C (R-3m), -1.2% biaxial strain in the (0001) plane / GFN1-xTB (tight binding) / E(ε) − E(0) 11.97 meV atom⁻¹ / half-trace of the in-plane stress tensor (compression negative) -19.11 GPa
antifluorite Mg2Sn (Fm-3m), (001) plane strained biaxially by -1% / PET-OMat-S (machine-learned potential) / E(ε) − E(0) 1.029 meV atom⁻¹ / half-trace of the in-plane stress tensor (compression negative) -0.639 GPa
cubic ZrN / PBEsol / average DOS within approximately ±0.4 eV of the Fermi level 0.321 states/eV per atom / free-carrier plasma energy averaged over all directions 8.924 eV / direction-averaged ρλ 6.580 10⁻¹⁶ Ω m² [experimental value: ZrN (Fm-3m): plasma energy = 8.07 eV (film, 295 K, Drude-Lorentz fit to published optical spectra)]
trigonal PbBe2P2 (P-3m1) / PBEsol / average volume per atom 16.7 Å³ per atom
cubic Zn2Pb (Fm-3m) / LDA / enthalpy of formation 0.33 eV/atom
tetragonal ordered W0.25Mo0.75 (P4/mmm) / PET-OMAD-S (machine-learned potential) / K0 269 GPa
tetragonal In2AlP2As (I-4m2) / PBEsol / calculated minimum direct band gap 0.853 eV
trigonal Mg3Sb2, (0001) plane strained biaxially by -1.5% / PBEsol (remark: without LO-TO splitting) / highest phonon wavenumber at q = 0 (without LO–TO splitting) 251 cm⁻¹
rock-salt InP (Fm-3m) / PBEsol / calculated energy gap 0.00 eV [experimental value: InP (phase not stated): band gap = 1.35 eV (direct, approximate)]
tetragonal LiInO2, (001)-plane biaxial strain: +2%, cell clamped out of plane / PBE+D3 (remark: doubtful) / orientationally averaged effective hole mass (harmonic average) 1.642 m₀
VMoN2 (Pmm2) / PBE (remark: doubtful: it includes the strain energy of another functional's geometry) / enthalpy of formation -0.73 eV/atom
beta-NaN3 / GW (G0W0 from PBEsol) / calculated energy gap 7.46 eV